DFT results

When Cu2O(111) surface (#227) (half a plane of Cu termination above O, from the bulk band edges) is calculated with DFT-r2SCAN, the ionization potential (IP) is 4.75 eV. As measured, Cu2O (Pn-3m) has an ionisation energy of 5.78 eV ((111) face, 90 K, 6 eV laser photoemission).
When ZnInGaSe4(110) surface (#82) (half a plane of InSe2 termination above Se, from the bulk band edges) is calculated with DFT-HSE06, the ionization potential (IP) is 6.60 eV.
We ran DFT-HSE06 on MgZn4O5(10-10) surface (#156) (Mg2Zn3O5 termination above Zn5O5, from the bulk band edges) and found that its ionization potential (IP) is 6.44 eV.
When Pr(SO4)Cl(100) surface (#14) (half a plane of O termination above SO, from the bulk band edges) is calculated with DFT-HSE06 (remark: 4f levels left out), the ionization potential (IP) is 9.46 eV.
We ran r2SCAN+rVV10 on Mg3Sb2(10-11) surface (#164) (Mg termination above Sb, from the bulk band edges) and found that its ionization potential (IP) is 3.74 eV. As measured, Mg3Sb2 (P-3m1) has an ionisation energy of 3.8 eV (photoemission threshold).
When C14H6K2O18Tb2(001) surface (#2) (O termination above O and C, from the bulk band edges) is calculated with DFT-HSE06 (remark: 4f levels left out), the ionization potential (IP) is 7.95 eV.
When monoclinic LaVO4(102) surface (2 O (out of LaVO4) termination above LaVO2 (out of LaVO4) and LaVO4, from the bulk band edges) is calculated with DFT-r2SCAN, the ionization potential (IP) is 7.70 eV.
When Cu3Nb2O8(001) surface (#2) (half a plane of Cu termination above O, from the bulk band edges) is calculated with DFT-HSE06, the ionization potential (IP) is 8.18 eV.